Simulation summary

| Crystal | Space group | Case | Method | Remark | Result | experiment |
|---|---|---|---|---|---|---|
| Sr2YTaO6 | P21/c | at 4 GPa | PET-OMat-S (machine-learned potential) | - | volume 14 Å³ per atom | Sr2YTaO6 (P21/c) at ambient pressure: volume = 14.04 Å³/atom (293 K, diffraction) |
| silver aluminum sulfide | R3m | - | DFT (PBEsol) | - | volume 18 Å³ per atom | AgAlS2 (P3m1): volume = 18.14 Å³/atom (diffraction) |
| TaW3S8 | Imm2 | at 3 GPa | revTPSS | - | density of states within about 0.4 eV of the Fermi level 0.240 states/eV per atom | - |
| C4Si | R3m | - | r2SCAN meta-GGA | - | volume 8 Å³ per atom | - |
| Pt5PbP | P4/mmm | (110) plane strained biaxially by +2.4% | PET-OMat-S (machine-learned potential) | - | energy relative to the unstrained cell 16.89 meV/atom; mean in-plane stress, positive in tension 6.527 GPa | - |
| Nb2CrFe3 | P63/mmc | +1.2% uniaxial strain along [0001] | DFT (PBEsol) | - | net magnetic moment 0.3 μB per atom | - |
| HfPd2In | P4/mmm | - | r2SCAN meta-GGA | - | volume 18 Å³ per atom | - |
| Y2BiO2 | I4/mmm | - | MACE-MPA-0 (machine-learned potential) | - | formation energy -2.8 eV per atom | - |
| matlockite-type BaFI | P4/nmm | - | DFT (PBEsol) | - | volume 28 Å³ per atom | volume = 28.74 Å³/atom (diffraction) |
| WAu5 | P-62m | +2.4% biaxial (0001) strain at constant perpendicular cell length | r2SCAN meta-GGA | - | reflectance at 589 nm 48.42 %; refractive index at 589 nm 3.786; extinction coefficient at 589 nm 2.541; refractive index at 193 nm 1.250; extinction coefficient at 193 nm 1.974 | - |
| VSn | P213 | - | HSE06 hybrid DFT | - | calculated band gap 0.0 eV | - |
| SrCu2SiSe4 | I222 | - | DFT (PBEsol) | - | median energy of the optical transitions 4.190 eV | - |
| Fe3Ir3Co8 | Cmmm | -3% uniaxial strain along [010] | MACE-MPA-0 (machine-learned potential) | - | volume 12 Å³ per atom | - |
| K4Pb4As2SbP | Cm | - | DFT-LDA | doubtful: it includes the strain energy of another functional's geometry | formation energy -0.3 eV per atom | - |
| BeHgZn2S3Se | Cm | - | RS-DDH | - | calculated smallest direct gap 2.280 eV | - |
| cadmium chloride | - | two-dimensional crystal | DFT (PBEsol) | - | mean in-plane Young's modulus of the sheet 27.20 N/m | - |
| Cs2KMoCl6 | Fm-3m | - | DFT-LDA | - | net magnetic moment 0.3 μB per atom | - |
| corundum-type Mg4Ta2O9 | - | at p = 12 GPa | HSE06 hybrid DFT | - | volume 10 Å³ per atom | Mg4Ta2O9 (P-3c1) at ambient pressure: volume = 10.82 Å³/atom (diffraction) |
| MnIrCoAl | P4/nmm | +2.4% strain applied along the [001] axis | DFT (PBEsol) | doubtful | magnetocrystalline anisotropy (positive for an easy axis) 0.395 meV/atom; magnetocrystalline anisotropy per volume (positive for an easy axis) 5.042 MJ/m³ | - |
| RhCo | Pm-3m | - | MACE-MPA-0 (machine-learned potential) | - | volume 13 Å³ per atom | - |
| Co3Ni4Pd | P2/m | - | HSE06 hybrid DFT | - | calculated band gap 0.0 eV | - |
| Ba2RuBiO6 | Fm-3m | - | AM05 | not the ground state | net magnetic moment 0.3 μB per atom | - |
| Hf2MnIn | P4/mmm | - | r2SCAN meta-GGA | - | density of states within about 0.2 eV of the Fermi level 0.318 states/eV per atom; mean Fermi velocity 3.355 10⁵ m/s; shear modulus (Hill average) 59.36 GPa; Young's modulus (Hill average) 155.1 GPa; elastic constant C11 243.3 GPa; elastic constant C12 70.06 GPa | - |
| CsRbLa2O4 | P-6m2 | - | r2SCAN meta-GGA | - | formation energy -2.9 eV per atom | - |
| Ca2MgPt4Ge3 | P-4m2 | (110) plane strained biaxially by -1% | r2SCAN+SOC | - | calculated band gap 0.0 eV | - |
| NiAu2 | C2/m | - | DFT (PBEsol) | - | shortest distance from Ni to its first shell of neighbours 2.439 Å; longest distance from Ni to its first shell of neighbours 2.828 Å | - |
| C22H2F10O2Se3 | P-1 | - | HSE06+D3(BJ) | doubtful: the cell isn't fully relaxed | bulk modulus 8 GPa | - |
| Ir2Ni | P-3m1 | (11-20) plane strained biaxially by +0.75% | HSE06 hybrid DFT | - | volume 13 Å³ per atom | - |
| Fe5Ga | P-3m1 | - | AM05 | - | calculated band gap 0.0 eV | - |
| Ta3Os | Pm-3n | +1.5% strain applied along the [110] axis | MACE-MPA-0 (machine-learned potential) | - | energy relative to the unstrained cell 2.418 meV/atom; uniaxial stress, positive in tension 3.031 GPa | - |
| La8Y2Sb2SeS3 | C2/m | - | SG4 | doubtful: it includes the strain energy of another functional's geometry | formation energy -1.1 eV per atom | - |
| SbIr7 | Fm-3m | - | r2SCAN meta-GGA | - | density of states within about 0.4 eV of the Fermi level 0.696 states/eV per atom; shear modulus (Hill average) 177.3 GPa; Young's modulus (Hill average) 450.7 GPa; elastic constant C11 583.2 GPa; elastic constant C12 165.4 GPa; elastic constant C13 236.4 GPa | - |